First-principles data

| formula | symmetry | case | method | result | measured |
|---|---|---|---|---|---|
| NSr<sub>2</sub> | R-3m, rhombohedral | lattice fixed to that of Ba<sub>2</sub>N | r2SCAN+D3(BJ) | average DOS within approximately ±0.2 eV of the Fermi level 0.279 states/eV per atom; ⟨v<sub>F</sub>⟩ 5.475 10⁵ m/s | - |
| CdF<sub>3</sub>Rb | Pm-3m, cubic | lattice fixed to that of RbZnF<sub>3</sub> | HSE06 | calculated direct band gap 8.718 eV | - |
| SeSn | - | 2D form | rSCAN | lowest optical-branch frequency at the BZ center (negative for an imaginary mode) 155.1 1/cm | - |
| AlAs<sub>2</sub>Bi<sub>2</sub>Ga<sub>3</sub> | Cm, monoclinic | - | PBEsol | ΔE<sub>f</sub> -0.1 eV/atom | - |
| MgSe<sub>2</sub>Te<sub>2</sub>Zn<sub>3</sub> | P3m1, trigonal | +1.6% (0001) biaxial strain | PBEsol | harmonic mean of the directional hole effective masses 0.308 m_e; strain-induced change in total energy 3.823 meV/atom; average of the two in-plane principal stresses (tension taken as positive) 1.512 GPa | - |
| beta1-AlCu<sub>3</sub> | - | - | AM05 | mean atomic volume 12 Å^3/atom | - |
| GePt<sub>4</sub>V | P-6m2, hexagonal | (0001) biaxial strain, ε<sub>∥</sub> = +2.4%, ε<sub>⊥</sub> = 0 | LDA | average DOS within approximately ±0.2 eV of the Fermi level 0.957 states/eV per atom; spin polarization around the Fermi energy 33.10 %; largest local spin magnetic moment μ<sub>spin</sub> 1.091 Bohr magnetons | - |
| CdO<sub>2</sub>Zn | Cm, monoclinic | +1% (010) biaxial strain | RPBE | calculated direct band gap 0.151 eV | - |
| clinopyroxene GeMgO<sub>3</sub> | - | - | TPSS | harmonic mean of the directional hole effective masses 2.117 m_e | - |
| Al<sub>4</sub>SSe<sub>2</sub>Te | P3, trigonal | -1% (0001) biaxial strain | PBE+D3(BJ) | lattice parameter a 6.452 Å; c-axis lattice parameter 16.54 Å; density 3.557 g/cc; average nearest-neighbor distance ⟨d<sub>NN</sub>⟩ 2.421 Å; shortest S–X distance (X in the first shell) 2.289 Å; distance from sulfur to the furthest atom in its first coordination sphere 2.325 Å | - |
| NiPd<sub>2</sub>Sn | Pmmn, orthorhombic | - | SevenNet-0 (machine-learned potential) | ΔE<sub>f</sub> -0.4 eV/atom | - |
| zinc-blende AlSb | - | - | PBE+SOC | mean atomic volume 30 Å^3/atom | volume 28.86 Å³/atom (diffraction) |